- orthorhombic Fe2Ba3O6 (space group Imm2): DFT (r2SCAN) E_f -2.4 eV per atom
- tetragonal BeCuP (space group P4/nmm), no spin: DFT (r2SCAN) density 4.60 g/cm³, cohesive energy Ec 3.92 eV per atom
- tetragonal WMnCl7 (space group P42/mmc): r²SCAN+U theoretical Eg 1.5 eV
- orthorhombic MoCeSi (space group Pmmn): DFT (r2SCAN) V/N 21 Å^3/atom
- trigonal YGeAs (space group P3m1): DFT (r2SCAN) V/N 25 Å^3/atom
- trigonal Zn2SrP2 (space group P-3m1): DFT (PBE) V/N 21 Å^3/atom
- tetragonal MnCuTlS2 (space group P4/nmm): hybrid DFT (HSE06) HSE06 band gap 0.05 eV
- orthorhombic Ga2Ir (space group Cmcm): DFT (PBE) net magnetic moment μ 0.0 μB per atom
- trigonal Re2AgCsO8 (space group P-3m1): hybrid DFT (HSE06) theoretical smallest direct band-gap energy Eg,dir 4.84 eV, theoretical E_gap with SO coupling 4.70 eV, density 4.51 g/cm³, decomposition energy (negative if stable) -1 meV per atom
- LaCrMnGe2 (space group P42/mmc): DFT (PBE) net magnetic moment μ 0.0 μB per atom
- Na3Co2O6 (space group Fdd2): DFT (r2SCAN) V/N 10 Å^3/atom
- BaOs2Ge2 (space group I4/mmm): DFT (r2SCAN) E_f -0.2 eV per atom
- cubic V2SiO4 (space group Fd-3m): DFT (PBE) V/N 10 Å^3/atom
- fluorite-type BaF2: DFT (r2SCAN) bulk modulus B0 61 GPa [observed: bulk modulus 57 GPa (cubic, 293 K, polycrystal average from single-crystal data)]
- orthorhombic SnPtSc2 (space group Pnma): DFT (r2SCAN) E_f -1.0 eV per atom
- orthorhombic SrGeOSe2 (space group P212121): HSE06+D3 theoretical smallest direct band-gap energy Eg,dir 3.46 eV, density 4.77 g/cm³ [observed: band gap 3.16 eV (UV-vis diffuse reflectance), density 4.6 g/cm³ (orthorhombic, calculated from X-ray cell)]